{"compound": "In2Ti2O7", "space_group": "C2/m", "method": "vdW-DF", "remark": "without LO-TO splitting", "highest zone-center phonon [cm⁻¹]": 831}
{"compound": "ScAu3O6", "space_group": "P-1", "method": "MACE-MPA-0+D3(BJ) (machine-learned potential)", "remark": "doubtful; without LO-TO splitting", "highest zone-center phonon [cm⁻¹]": 635}
{"compound": "ScAgLiAl", "space_group": "F-43m", "method": "PBEsol", "remark": "without LO-TO splitting", "highest zone-center phonon [cm⁻¹]": 379}
{"compound": "C10H10Cl2HgN6O2", "space_group": "P-1", "system": "at 4.5 GPa", "method": "r2SCAN+D3(BJ)", "remark": "without LO-TO splitting", "highest zone-center phonon [cm⁻¹]": 3523}
{"compound": "Ti3Fe2Ag", "space_group": "P4/mmm", "method": "PBEsol", "remark": "without LO-TO splitting", "highest zone-center phonon [cm⁻¹]": 334}
{"compound": "LiAg2MoO3F3", "space_group": "R3", "method": "PET-OMat-S (machine-learned potential)", "remark": "without LO-TO splitting", "highest zone-center phonon [cm⁻¹]": 803}
{"compound": "K2TeCl4I2", "space_group": "I4/m", "method": "PET-OMat-S (machine-learned potential)", "remark": "without LO-TO splitting", "highest zone-center phonon [cm⁻¹]": 253}
{"compound": "MnInAl2", "space_group": "I4/mmm", "method": "MACE-MPA-0 (machine-learned potential)", "remark": "without LO-TO splitting", "highest zone-center phonon [cm⁻¹]": 267}
{"compound": "C18H12N2O2", "space_group": "C2", "method": "PET-OMat-S+D3(BJ) (machine-learned potential)", "remark": "without LO-TO splitting", "highest zone-center phonon [cm⁻¹]": 3145}
{"compound": "K2PtI3Br", "space_group": "Amm2", "method": "LDA", "remark": "without LO-TO splitting", "highest zone-center phonon [cm⁻¹]": 220}
{"compound": "MnRuBi3", "space_group": "Cmmm", "method": "MACE-MPA-0 (machine-learned potential)", "remark": "without LO-TO splitting", "highest zone-center phonon [cm⁻¹]": 206}
{"compound": "WZn6", "space_group": "Fm-3m", "method": "PET-OMAD-S (machine-learned potential)", "remark": "without LO-TO splitting", "highest zone-center phonon [cm⁻¹]": 234}
{"compound": "C4H12Br4FeAs", "space_group": "F-43m", "method": "rVV10", "remark": "without LO-TO splitting", "highest zone-center phonon [cm⁻¹]": 3072}
{"compound": "In2Zn2O5", "space_group": "P-3m1", "method": "rev-vdW-DF2", "remark": "without LO-TO splitting", "highest zone-center phonon [cm⁻¹]": 504}
{"compound": "Ca3SrTa2O9", "space_group": "P-3m1", "method": "SevenNet-l3i5 (machine-learned potential)", "remark": "without LO-TO splitting", "highest zone-center phonon [cm⁻¹]": 866}
{"compound": "Cu2AlInO4", "space_group": "R-3m", "method": "r2SCAN+D3(BJ)-ATM", "remark": "without LO-TO splitting", "highest zone-center phonon [cm⁻¹]": 795}
{"compound": "YBi", "space_group": "Pm-3m", "method": "PBEsol", "remark": "without LO-TO splitting", "highest zone-center phonon [cm⁻¹]": 98}
{"compound": "Cs2RbCd12As9", "space_group": "Cmmm", "method": "PET-MAD-S 1.6 (machine-learned potential)", "remark": "without LO-TO splitting", "highest zone-center phonon [cm⁻¹]": 190}
{"compound": "Zn5SeTe4", "space_group": "I-4", "method": "SevenNet-0 (machine-learned potential)", "remark": "without LO-TO splitting", "highest zone-center phonon [cm⁻¹]": 172}
{"compound": "SrNi3B", "space_group": "Imma", "method": "HSE06", "remark": "without LO-TO splitting", "highest zone-center phonon [cm⁻¹]": 571}
{"compound": "Hg3Zn2Te5", "space_group": "Cm", "method": "PET-OMat-S (machine-learned potential)", "remark": "without LO-TO splitting", "highest zone-center phonon [cm⁻¹]": 165}
{"compound": "CdPb4Te2Se3", "space_group": "Cm", "method": "PET-OMat-S (machine-learned potential)", "remark": "without LO-TO splitting", "highest zone-center phonon [cm⁻¹]": 133}
{"compound": "Cr4IrCoSi2", "space_group": "P-4m2", "method": "SevenNet-l3i5 (machine-learned potential)", "remark": "without LO-TO splitting", "highest zone-center phonon [cm⁻¹]": 354}
{"compound": "LiNbIrTl", "space_group": "F-43m", "method": "vdW-DF-C09", "remark": "without LO-TO splitting", "highest zone-center phonon [cm⁻¹]": 396}
{"compound": "AsGaCl6", "space_group": "R-3", "method": "SevenNet-0 (machine-learned potential)", "remark": "without LO-TO splitting", "highest zone-center phonon [cm⁻¹]": 278}
{"compound": "corundum-type In2O3", "method": "PBEsol", "remark": "without LO-TO splitting", "highest zone-center phonon [cm⁻¹]": 589, "experimental value": "highest zone-centre phonon = 590 cm⁻¹ (the highest Raman-active mode, of Eg symmetry, at room temperature, by Raman scattering, on a powder)"}
{"compound": "Mo3Hg", "space_group": "Pm-3n", "method": "PET-OMat-S (machine-learned potential)", "remark": "without LO-TO splitting", "highest zone-center phonon [cm⁻¹]": 196}
{"compound": "Al4B3Sb3As4", "space_group": "R3m", "method": "PET-MAD-S 1.6 (machine-learned potential)", "remark": "without LO-TO splitting", "highest zone-center phonon [cm⁻¹]": 611}
{"compound": "Cd4SnSiO8", "space_group": "P2/m", "method": "MACE-MPA-0 (machine-learned potential)", "remark": "without LO-TO splitting", "highest zone-center phonon [cm⁻¹]": 722}
{"compound": "Nb2V3Pt", "space_group": "Cmmm", "method": "SevenNet-l3i5 (machine-learned potential)", "remark": "without LO-TO splitting", "highest zone-center phonon [cm⁻¹]": 203}
{"compound": "Ru3PtPdNi7", "space_group": "Pmmm", "method": "SevenNet-l3i5 (machine-learned potential)", "remark": "without LO-TO splitting", "highest zone-center phonon [cm⁻¹]": 282}
{"compound": "Nb2Br7Cl", "space_group": "Cm", "method": "rVV10", "remark": "without LO-TO splitting", "highest zone-center phonon [cm⁻¹]": 327}